Computed values

Within MACE-MPA-0 (machine-learned potential), orthorhombic Ni2AuSn in Cmcm, orthorhombic is found to have an atomic volume of 15 Å³/atom. Within MACE-MPA-0 (machine-learned potential), D023 zirconium trialuminide is found to have an atomic volume of 17 Å³/atom. Experimentally, it has a volume of 17.26 Å³/atom (diffraction).